Calculated properties

r2SCAN+D3 run on L12 PdAu3 finished: E_f = -0.09 eV/atom; vs observed: PdAu3 (alloy, Fm-3m): formation enthalpy = -32 kJ/mol (298 K, direct reaction calorimetry)
optB88-vdW run on KPb2Cl5 [P21/c] (remark: it relaxed far from the starting structure) finished: E_f = -1.63 eV/atom
LAK run on Al1 Ni2 Zr1 [Fm-3m, no. 225] finished: E_f = -0.55 eV/atom
PBE+D3 run on Mg1 O1 finished: E_f = -2.82 eV/atom; vs observed: formation enthalpy = -3.12 eV/atom (298 K)
optB88-vdW run on Ge1 P4 Rb4 Se12 [Pca2_1, no. 29] finished: E_f = -0.56 eV/atom
DFT-HSE06 run on In2 Li2 Se6 Si1 [Cc, no. 9] finished: E_f = -0.88 eV/atom
DFT-r2SCAN run on ScMn2 Laves phase finished: E_f = -0.13 eV/atom
DFT-PBE run on Co1 O3 Ti1 [R-3, no. 148] finished: E_f = -2.08 eV/atom; vs observed: formation enthalpy = -2.5027 eV/atom (298 K)
revTPSS run on CsCl-type TmCd finished: E_f = -0.33 eV/atom
DFT-r2SCAN run on B2 C1 Lu1 Ni2 [I4/mmm, no. 139] finished: E_f = -0.55 eV/atom
DFT-r2SCAN run on vysotskite (PdS) [P42/m] finished: E_f = -0.46 eV/atom; vs observed: formation enthalpy = -75 kJ/mol
SCAN run on A15 Zr3Au [Pm-3n, no. 223] finished: E_f = -0.54 eV/atom
r2SCAN+D4 run on Ca1 Mg1 Si1 [Pnma, no. 62] finished: E_f = -0.49 eV/atom
PBE+D3 run on Ag1 Ga1 Te2 [I-42d, no. 122] finished: E_f = -0.20 eV/atom; vs observed: formation enthalpy = -140.2 kJ/mol
r2SCAN+D4 run on ordered GaSn0.5Ge0.5S3 [Fdd2, no. 43] finished: E_f = -0.60 eV/atom
DFT-PBEsol run on infinite-layer LaNiO2 finished: E_f = -2.24 eV/atom
r2SCAN+rVV10, corrected for spin-orbit coupling run on rock-salt RbI [Fm-3m, no. 225] finished: E_f = -1.70 eV/atom; vs observed: formation enthalpy = -334 kJ/mol, or -1.73 eV/atom (cubic, 298 K)
DFT (LDA) run on B2 GdRh finished: E_f = -0.76 eV/atom; vs observed: formation enthalpy = -144.8 kJ/mol, or -0.7504 eV/atom (powder, direct synthesis calorimetry)
LAK run on As2 Br3 Cd4 [Pa-3, no. 205] finished: E_f = -0.72 eV/atom
HSE06+D3 run on As1 Cs3 Nb2 Se11 [Cc, no. 9] finished: E_f = -0.85 eV/atom
DFT (LDA) run on Mn3 Sn1 [P6_3/mmc, no. 194] finished: E_f = 0.23 eV/atom
r2SCAN+D3 run on olivine LiMgPO4 finished: E_f = -2.82 eV/atom
r2SCANh run on Ge1 In2 Na2 Se6 [Cc, no. 9] finished: E_f = -0.88 eV/atom
r2SCAN+D3 run on tetragonal CsO2 finished: E_f = -0.98 eV/atom; vs observed: formation enthalpy = -68.4 kcal/mol (298 K)
vdW-DF-cx run on Cu2 Y1 [Imma, no. 74] finished: E_f = -0.28 eV/atom
DFT-r2SCAN run on half-Heusler MnIrSn finished: E_f = -0.33 eV/atom
r2SCAN+D3 run on Cl1 K1 finished: E_f = -2.31 eV/atom; vs observed: formation enthalpy = -2.262 eV/atom (298 K)
optB86b-vdW run on monoclinic KYbW2O8 finished: E_f = -2.58 eV/atom
PET-OMat (a learned potential that was trained on PBE), at its own relaxed structure and not DFT's run on FeSi-type OsSi [P2_13, no. 198] finished: E_f = -0.36 eV/atom; vs observed: formation enthalpy = -65.2 kJ/mol (298 K)
PBE+D3 run on BaY2ZnO5 [Pnma] finished: E_f = -2.97 eV/atom
DFT-HSE06 run on Fe2GeO4 [Fd-3m] finished: E_f = -1.68 eV/atom
r2SCAN+D3 run on hexagonal YMnO3 [P6_3cm, no. 185] finished: E_f = -3.07 eV/atom